orthorhombic Ca$_2$CoZn$_2$ in Immm, No. 71, with the lattice vectors of Ca$_2$PdZn$_2$ | DFT (r2SCAN) | magnetic moment 0.24 μB/atom
triclinic C$_{22}$H$_{14}$ (pentacene) in P$\bar{1}$, No. 2, at a pressure of 2 GPa | r2SCAN+D3(BJ) | average volume per atom 8.1 Å³ per atom; vs experiment: C22H14 (P-1) at ambient pressure: volume 9.52 Å³/atom (293 K, diffraction)